Calculated properties

At the r2SCAN meta-GGA level, HgMoO4 (space group C2/c) (remark: doubtful: two programs disagree under PBEsol) shows a unit-cell parameter a of 11.28 Å. As measured, HgMoO4 (C2/c) has a = 11.282, b = 6.055, c = 5.154 Å (structure determination, on the paper's own axes). At the DFT (PBEsol) level, rock salt GaP (remark: without LO-TO splitting) shows a highest Γ-point phonon frequency of 161 cm⁻¹. Experiment gives GaP (F-43m) a highest zone-centre phonon of 364.8 cm⁻¹ (far-infrared ellipsometry). At the HISS+SOC level, Cu2CdSnS2Se2 (space group Fmm2, #42) shows a volume per atom of 22.8 Å³/atom. According to HSE12s, ScSnN (space group P-6m2, #187) has a density of states within about 0.2 eV of the Fermi energy of 0.214 states/eV per atom. According to r2SCAN meta-GGA, CuIr2 (space group P-3m1) has an ab-plane electron-phonon resistivity at 300 K of 6.655 micro-ohm cm, a ρph(300 K) along c of 5.479 micro-ohm cm, a total EPC strength λ of 0.285 and an electronic mean free path ℓ at 300 K of 10.35 nm. At the SCAN+rVV10 level, beta-V2O5 (space group P2_1/m, #11) (biaxially strained by -1.2% in the (001) plane) shows a calculated Eg (direct) of 2.058 eV. Experimentally, unstrained V2O5 (Pmmn) has a smallest direct gap of 2.3 eV (powder, diffuse reflectance). According to M05-2X, InAl4N5 (space group Imm2) has a calculated Eg (direct) of 6.636 eV. Measurements on Al0.8In0.2N (alloy, P63mc) find a band gap of 4.44 eV (film, in the basal plane, 300 K, spectroscopic ellipsometry). At the HSE06 hybrid DFT level, ZnGa2SiAs3P (space group Cm) shows a frequency of the highest optical mode at Γ in the computed cell of 453.9 cm⁻¹ and an alloy formation enthalpy from the I-42m parent compounds ZnGa2SiAs4 and ZnGa2SiP4 of 3.970 meV per atom. At the mBJ level, InAl3Sb4 (space group P-43m) shows a calculated band gap of 1.37 eV. At the DFT (PBEsol) level, Ti4AuInC2 (space group P-6m2) shows a bulk resistivity at room temperature of 51.0 micro-ohm cm. At the DFT-LDA level, Sr3NF3 (space group Pm-3m, #221) (remark: doubtful) shows an εs of 15.0. According to DFT (PBEsol), CsMgP (space group P4/nmm, #129) has a volume per atom of 28.0 Å³/atom.